Simulation summary

compound & symmetry & system & functional & result & experiment \\
\hline
fergusonite YNbO4 & C2/c & - & HISS & calculated VBM–CBM gap 6.1 eV & band gap = 4.55 eV (monoclinic fergusonite, powder, UV-vis diffuse reflectance) \\
Sn2TiSe5S & Cm & - & r2SCAN+D3(BJ) & formation enthalpy -0.7 eV per atom & - \\
Ti2Ta2Nb2C3 & C2/m & - & MACE-MPA-0 (machine-learned potential) & min. optical phonon freq. at Γ (imag. as negative) 110.8 cm-1 & - \\
C4H12Br4FeP & F-43m & (001) plane strained biaxially by +2% & rVV10 & volume per atom 15 Å³ per atom & - \\
AgIn3As2Te2 & P-4m2 & - & PET-OMat-S (machine-learned potential) & C44 24.19 GPa; Hill-averaged Poisson ratio 0.308; polycrystalline longitudinal sound velocity 3.450 km s⁻¹; polycrystalline transverse sound velocity 1.816 km s⁻¹; θ_D from elastic constants 189.9 K & - \\
Nb8Re & I4/mmm & - & DFT (PBEsol) & bulk modulus B_0 201 GPa & - \\
C7H6As2 & P21 & - & rVV10 & formation enthalpy 0.1 eV per atom & - \\
TeSeO4 & Pmmn & - & r2SCAN+D3(BJ) & calculated VBM–CBM gap 2.5 eV & - \\